{"formula": "HfThSi2O8", "sg": "I-4m2", "case": "F substituting for O (site 1 of 2), 1 in 24", "xc": "HSEsol", "theoretical largest eigenvalue gap in the neighborhood of the Fermi level [eV]": 5.007, "theoretical energy gap between occupied and unoccupied states [eV]": 1.359, "cell spin magnetic moment [μ_B]": 1, "largest atomic spin magnetic moment [μ_B]": 0.237}
{"formula": "C", "sg": "Fd-3m", "case": "neutral C interstitial, 32-atom cell", "observed": "undoped C (diamond, Fd-3m): band gap = 5.4 eV (300 K)", "xc": "HSE06@PBE", "theoretical largest eigenvalue gap in the neighborhood of the Fermi level [eV]": 2.259, "theoretical energy gap between occupied and unoccupied states [eV]": 2.259, "cell spin magnetic moment [μ_B]": 2, "largest atomic spin magnetic moment [μ_B]": 0.284}
{"formula": "half-Heusler PtSbSc", "case": "zirconium dopant on a scandium site (Zr_Sc), substitution level 1/16", "xc": "r2SCAN", "theoretical largest eigenvalue gap in the neighborhood of the Fermi level [eV]": 0.780, "theoretical energy gap between occupied and unoccupied states [eV]": 0.000}
{"formula": "GeN4Si2", "sg": "Pm", "xc": "optB88-vdW", "theoretical largest eigenvalue gap in the neighborhood of the Fermi level [eV]": 3.596, "theoretical energy gap between occupied and unoccupied states [eV]": 3.596}
{"formula": "nickel(II) tungstate (NiWO4)", "sg": "P2/c", "case": "neutral nickel-site vacancy (V_Ni), 24-atom supercell", "observed": "undoped NiWO4 (wolframite, P2/c): band gap = 2.97 eV", "xc": "r2SCAN", "remark": "not the ground state", "theoretical largest eigenvalue gap in the neighborhood of the Fermi level [eV]": 1.372, "theoretical energy gap between occupied and unoccupied states [eV]": 0.000}
{"formula": "CdSSeZn", "sg": "R3m", "case": "tellurium dopant on a selenium site (Te_Se), substitution level 1/7", "observed": "Cd0.5Zn0.5S0.5Se0.5 (wurtzite, P63mc): band gap = 2.43 eV (film, 300 K, optical transmission)", "xc": "PBE0@PBE", "theoretical largest eigenvalue gap in the neighborhood of the Fermi level [eV]": 2.907, "theoretical energy gap between occupied and unoccupied states [eV]": 2.907}
{"formula": "S5Se3Sn4", "sg": "Pm", "case": "neutral sulfur-site vacancy (V_S) (site 5 of 5), 24-atom supercell", "observed": "undoped SnS1.25Se0.75 (alloy, P-3m1): optical gap = 1.71 eV (300 K, piezoreflectance)", "xc": "HSE06@PBE", "theoretical largest eigenvalue gap in the neighborhood of the Fermi level [eV]": 0.965, "theoretical energy gap between occupied and unoccupied states [eV]": 0.965}
{"formula": "GeN2OTi", "sg": "Cm", "case": "carbon dopant on a nitrogen site (C_N) (4-fold site), doped with 8.33% carbon", "xc": "r2SCAN", "theoretical largest eigenvalue gap in the neighborhood of the Fermi level [eV]": 1.337, "theoretical energy gap between occupied and unoccupied states [eV]": 0.948}